First-principles data

Formula, Space group, lab value, Theory, Bulk modulus K [GPa]
Ti5In2Sb, Fmmm, -, r2SCAN+rVV10, 109
CaSn3Te4, P4/mmm, -, r2SCAN+rVV10, 45
Nb2CuSi2, Immm, -, r2SCAN+rVV10, 202
MgAl2Te4, I-4, -, r2SCAN+rVV10, 32
ScCl3, C2/m, -, r2SCAN+rVV10, 17
Mg2Ni6B, Fm-3m, -, r2SCAN, 166
Ag2MgSnTe4, I-42m, -, r2SCAN+rVV10, 43
beta-AgGaO2, -, "AgGaO2 (delafossite, R-3m): bulk modulus 172 GPa (powder, high-pressure X-ray diffraction)", r2SCAN+rVV10, 93
BaSi2O2N2, Pbcn, -, r2SCAN+rVV10, 110
K2MgF4, I4/mmm, -, r2SCAN, 53
Ho5Ni19P12, P-62m, -, r2SCAN, 178
Co8GeSi2, Immm, -, r2SCAN, 191
Ag2CdGeTe2Se2, C2, -, r2SCAN+rVV10, 43
LiGeBO4, I-4, -, r2SCAN, 98
zinc-blende CdSe, F-43m, CdSe (P63mc): bulk modulus 53.2 GPa (ultrasonics), r2SCAN+rVV10, 54
Mn3(P2O7)2, P21/c, -, r2SCAN+U, 61
Sc6Bi5Te, C2/m, -, r2SCAN, 64
tetragonal PbVO3, -, -, r2SCAN, 65
Li2CuW2O8, P-1, -, r2SCAN+U, 93
TaRu2, Pnma, -, r2SCAN, 280
CaGa, Cmcm, -, r2SCAN, 39
Cu2B2Se3S, C2, -, r2SCAN, 103
farringtonite Mg3(PO4)2, P21/c, "bulk modulus 81.6 GPa (chopinite (Mg-sarcopside), Mg3(PO4)2-II, powder, 300 K, synchrotron energy-dispersive XRD)", r2SCAN, 82
CaLaCrVO6, Pc, -, r2SCAN+U, 190
Y3Si, Pnma, -, r2SCAN, 58
cryolite-type Na3AlH6, -, -, r2SCAN, 33
LaCu3Fe4O12, Im-3, bulk modulus 133 GPa (volume against hydrostatic pressure), r2SCAN+U, 205
Cd2Ge2Sb3P, C2, -, r2SCAN+rVV10, 55
Y2Se3, Fddd, -, r2SCAN, 44
Fe3Ga3Ge2, P-1, -, r2SCAN, 95
LiCuIn2S4, I-4, -, r2SCAN+rVV10, 58
Ca(OH)2, P21/c, Ca(OH)2 (P-3m1): bulk modulus 33 GPa, r2SCAN+rVV10, 59